Computed values

## Y8GaAl7O24 [P-1]
r²SCAN0 results
computed band gap E_g: 8.65 eV

## NaTa3O8 [Ibam], (130) surface
r2SCAN results
surface energy per unit area: 1.20 J/m²

## chalcopyrite CdGeAs2 [I-42d], (116) surface
r2SCAN results
surface energy per unit area: 0.62 J/m²

## orthorhombic NdThCo4 [No. 47]
r2SCAN results
calculated density: 9.01 g cm⁻³
ΔE vs. competing phases: 24 meV atom⁻¹
density of states at the Fermi energy: 0.66 per eV per atom

## tetragonal GdPt2In5Sn2 [No. 119]
r2SCAN results
bulk modulus B_0: 82 GPa

## osarsite (OsAsS)
r2SCAN results
mean atomic volume: 16.4 Å³/atom

## tetragonal LaPd8Cu4 [No. 139]
r2SCAN results
calculated density: 10.44 g cm⁻³
ΔE vs. competing phases: -3 meV atom⁻¹
cohesive energy per atom: 4.36 eV per atom
density of states at the Fermi energy: 0.37 per eV per atom

## tetragonal V5SiC2 [No. 140], He interstitial
r2SCAN results
binding energy for single-He insertion: -3.89 eV
ΔV on adding one He atom: 3.9 Å³
difference in total cell magnetic moment (with minus without one interstitial He atom): 0.00 Bohr magnetons

## Ir7Ga [Fm-3m]
PBEsol results
net spin moment: 0.00 μB per atom

## A15 V3Ge
r²SCAN+rVV10 results
remark: the magnetic order is undecided
net spin moment: 0.12 μB per atom

## monoclinic Ta2NbC2 [No. 15]
r2SCAN results
mean atomic volume: 12.9 Å³/atom

## tetragonal WSi [No. 129]
r2SCAN results
enthalpy of formation: -0.23 eV per atom

## orthorhombic La2Cu2O5 [No. 55]
r2SCAN results
mean atomic volume: 12.4 Å³/atom
observed: volume 12.53 Å³/atom (diffraction)

## Cu2CdGeSe3S [Cm]
r²SCAN+rVV10 results
bulk modulus B_0: 70 GPa

## anti-K2NiF4-type Ba4Bi2O
HSE06 results
computed band gap E_g: 1.08 eV

## tetragonal Th5PSe4 [No. 139]
r2SCAN results
mean atomic volume: 26.0 Å³/atom